Calculated properties

compound; symmetry; system; method; remark; result; lab value
Mo4 S3 Se4 Te1; -; ultrathin sheet; SevenNet-l3i5 (machine-learned potential); -; ΔE_mix vs. isostructural 2D MoSSe and 2D MoTeSe 11.90 meV atom⁻¹; -
cubic Mn1 Zn1; Pm-3m; -; DFT (LDA); not the ground state; atomic volume 12.1 Å3/atom; volume 14.47 Å³/atom (diffraction)
S1 Se3 Sn2; -; ultrathin sheet; DFT-HSE06; -; E_vac − E_CBM 5.27 eV; -
orthorhombic titanium monosilicide (TiSi); Cmmm; neutral antisite Si on the Ti sublattice, in the titanium-rich limit, using a cell of 32 atoms; PET-OMAD-S (machine-learned potential); -; formation energy 2.14 eV; -